First-principles data

- Mg2Zn3O5 (space group R3m), neutral Mg vacancy (site 2 of 2), 30-atom cell: PBE net magnetic moment of the simulation cell (spin only) 2 Bohr magnetons, maximum local spin moment 0.319 Bohr magnetons
- HfTe2, sheet: PBEsol E_vac − EF 4.77 eV
- In2AlAs2Sb (space group P3m1), Sn substituting for Sb, under -1.6% of biaxial strain in the (0001) plane (on the ordered crystal's own axes), 1 in 4: MACE-MPA-0 (machine-learned potential) energy of substitution 0.37 eV
- orthorhombic Li4C2PN3 (space group #38): PBEsol volume 14.4 Å3/atom
- pyrite IrO2(0 0 1) surface, 12.2 Å thick film: PBEsol E_vac − EF 5.52 eV
- rhombohedral Si3C(11-20) surface (space group #160), 6.6 Å thick film: PBEsol DOS near EF (about ±0.2 eV) 0.342 states/eV per atom
- monoclinic InGaN2 (space group #8): PBE (remark: doubtful: it includes the strain energy of another functional's geometry) enthalpy of mixing ΔH_mix from the P63mc end members InN and GaN 18.76 meV per atom
- chalcopyrite AgGaTe2: r2SCAN incompressibility 47 GPa; vs measured: bulk modulus = 41.21 GPa (powder)
- cubic AlVRe2 (space group #216): PET-OMAD-S (machine-learned potential) polycrystalline shear modulus in the Voigt-Reuss-Hill approximation 68.50 GPa, aggregate Young's modulus Y (VRH) 188.7 GPa, highest Γ-point phonon frequency of the simulation cell 348.5 cm^-1, enthalpy of mixing ΔH_mix from the Fm-3m end members AlRe3 and AlV3 -82.29 meV per atom, ν (Hill average) 0.377, speed of sound (longitudinal, polycrystalline) 5.096 km s⁻¹
- SnGeSSe3 (space group P3m1), P substituting for Se (site 3 of 3), 1 in 12: PBE+D3 (remark: doubtful: it relaxed to a cell whose proportions differ from the given one's by over 8%) energy of substitution 1.34 eV
- rock-salt EuO(0 0 1) surface, 5.1 Å thick film: PBEsol total magnetic moment per atom 3.49 μ_B/atom
- 3C-SiC (space group #216), neutral native carbon interstitial, 54 atoms/cell: PBEsol greatest distance moved by any host atom 0.650 angstrom
- monoclinic BeHgZnTe3 (space group #8): r2SCAN ΔHf -0.39 eV atom⁻¹
- Si4GeC3 (space group P-43m), P substituting for Ge, 1 in 4: r²SCAN+rVV10 DOS near EF (about ±0.4 eV) 0.042 states/eV per atom
- θ-Al2O3 (space group C2/m), (001) surface, 16.3 Å film: rigid-ion Morse (force field) surface formation energy 2.47 J/m²; vs measured: Al2O3 (phase not stated): mean surface energy = 0.905 J/m² (face)
- orthorhombic SnGeO4(1 0 0) surface (space group #65), 12.9 Å thick film: PBEsol calculated energy band gap 0.80 eV
- orthorhombic BaI2(0 0 1) surface (space group #62), 21.7 Å thick film: PBE mean NN distance 3.508 angstrom, distance between the top and bottom atomic planes of the slab 20.45 angstrom, shortest interatomic distance d_min 3.433 angstrom
- SnBi2Te4, iodine on the tellurium site (6-fold site) in a sheet, 6.25% I substitution: PBEsol (remark: doubtful: the moment doesn't fit the electron count, so bands are partly filled on this k-mesh) calculated widest band gap in the vicinity of the Fermi level 0.606 eV, calculated energy gap between occupied and unoccupied states 0.000 eV
- wurtzite AlP(10-10) surface, 6.7 Å thick film: PBEsol mean NN distance 2.305 angstrom, distance between the top and bottom atomic planes of the slab 4.881 angstrom, shortest interatomic distance d_min 2.265 angstrom
- orthorhombic SnO (space group #31): PET-OMAD-S+D3(BJ) (machine-learned potential) (remark: doubtful: it relaxed to a cell whose proportions differ from the given one's by over 8%) volume 16.5 Å3/atom; vs measured: SnO (P4/nmm): volume = 18.13 Å³/atom (296 K, diffraction)
- orthorhombic CrSnO4 (space group #65): PBEsol volume 10.8 Å3/atom
- CaMg2Bi2 (space group P-3m1), (0001) surface, 22.8 Å film: PBEsol conduction band minimum below the vacuum level 3.17 eV
- CuAu-ordered InGaP2 (space group #115), tin on the gallium site, site fraction 1/8: PBEsol energy of substitution 1.45 eV
- orthorhombic TiNbAl4 (space group #38): revPBE (remark: doubtful: it includes the strain energy of another functional's geometry) ΔHf -0.34 eV atom⁻¹